Simulation summary

Calculations on CdMgBaSb2 (space group F222, no. 22) with HSEsol yield a highest Gamma-point phonon wavenumber of the calculated cell of 244.1 cm^-1.
With PBEsol, we obtain for CuPt2W (space group Pmmm, no. 47) an incompressibility of 278 GPa.
With r2SCAN, we obtain for Cu2GaAlS4 (space group I-42m) (remark: doubtful) a c-axis lattice thermal conductivity at 300 K of 8.569 W/(m K).
Calculations on Tl2YLaTeS3 (space group Pm, no. 6) with r2SCAN yield a theoretical density of 5.862 g cm⁻³, a mean nearest-neighbor separation of 2.909 Å, an a-axis lattice constant of 7.345 Å, a lattice constant b of 4.223 Å, a unit cell dimension c of 8.170 Å and a ∠(a, c) of the conventional cell of 105.9 deg.
With PBEsol, we obtain for Cu2Ti (space group Cmcm) a density of states N(E) averaged over approximately E_F ± 0.2 eV of 0.550 states/eV per atom.
Calculations on ordered Sr0.5Ca0.5O (space group P4/mmm, no. 123) with HSE06+BSE yield a refractive index at 589 nm including excitonic effects of 2.042.
Calculations on NaRbO (space group R-3m, no. 166) with PET-OMat-S (machine-learned potential) (remark: without LO-TO splitting) yield a highest optical phonon frequency at Γ of 337 cm^-1.
With PBEsol+D3(BJ), we obtain for Sr2Mg4BiSb3 (space group Amm2) a Debye temperature Θ_D from the average sound velocity of 177.6 K.
With HISS, we obtain for Ga2InP2As (space group Cm, no. 8) (lattice fixed to that of InGa2P2Sb) a computed direct gap E_g,dir of 1.484 eV.
With PET-OMAD-S+D3(BJ) (machine-learned potential), we obtain for NbSe2Br2 (space group C2/m) (remark: doubtful: it relaxed to a cell whose proportions differ from the given one's by over 8%) a frequency of the lowest Γ-point optical mode (negative values denote imaginary frequencies) of 71.09 cm^-1.
Calculations on Hf2ZrS2Se4 (space group C2, no. 5) with Hartree-Fock yield a computed direct gap E_g,dir of 7.737 eV.
With PBEsol, we obtain for Al3GaAs3Sb (space group P3m1, no. 156) ((0001) plane strained biaxially by -1.2%) a computed bandgap energy of 0.16 eV.
Calculations on Ba4H4IBr3 (space group I4mm) with HSE06 yield a computed bandgap energy of 4.08 eV.
Calculations on A15 GaNb3 with SevenNet-0 (machine-learned potential) yield a formation enthalpy of -0.19 eV/atom.
Calculations on Cs2H2S (space group I4/mmm, no. 139) with PBEsol yield a modulus of rigidity (Hill average) of 7.64 GPa, an E_Hill of 19.90 GPa, a c11 of 30.69 GPa, a c12 of 11.27 GPa and a c13 of 9.63 GPa.
With DD-r2SCANH, we obtain for PtK2S2 (space group Cmc21, no. 36) (3 GPa) a computed bandgap energy of 3.00 eV.
Calculations on HgZn4STe4 (space group R3m) (+0.5% uniaxial strain along [1-100]) with r2SCAN+D3(BJ) yield an energy difference ΔE with respect to the unstrained lattice of 0.126 meV/atom and a tension-positive uniaxial stress of 0.291 GPa.
With r2SCAN, we obtain for GaNiTi (space group P-62m, no. 189) an a-axis lattice constant of 6.737 Å, a unit cell dimension c of 3.118 Å, a theoretical density of 7.164 g cm⁻³, a mean nearest-neighbor separation of 2.485 Å and an average distance from Ga to its 4 nearest neighbors of 2.442 Å. Experimentally, GaNiTi (P-62m) has a = 6.798, c = 3.167 Å (diffraction).
With PBEsol, we obtain for ScInAl2N4 (space group P-4m2) (remark: doubtful: two programs disagree under PBEsol) an extraordinary minus ordinary refractive index of 0.035.
With r2SCAN+SOC, we obtain for Nb2Ge3 (space group I4/mmm, no. 139) a formation enthalpy of -0.17 eV/atom.
Calculations on AlIn2NAs2 (space group P3m1, no. 156) with PBEsol (remark: without LO-TO splitting) yield a highest optical phonon frequency at Γ of 498 cm^-1.
Calculations on AgCuGeS2Te (space group Cm, no. 8) ((010) plane strained biaxially by +3%) with r2SCAN (remark: without LO-TO splitting) yield a highest optical phonon frequency at Γ of 356 cm^-1.
With r2SCAN+D3(BJ)-ATM, we obtain for ZnS (space group I4/m) a computed direct gap E_g,dir of 2.684 eV. Experimentally, ZnS (sphalerite, F-43m) has a band gap of 3.6 eV.
With PBEsol, we obtain for ScY2AgC (space group P4/mmm, no. 123) (lattice fixed to that of MgY2ScC) a density of states N(E) averaged over approximately E_F ± 0.2 eV of 1.135 states/eV per atom.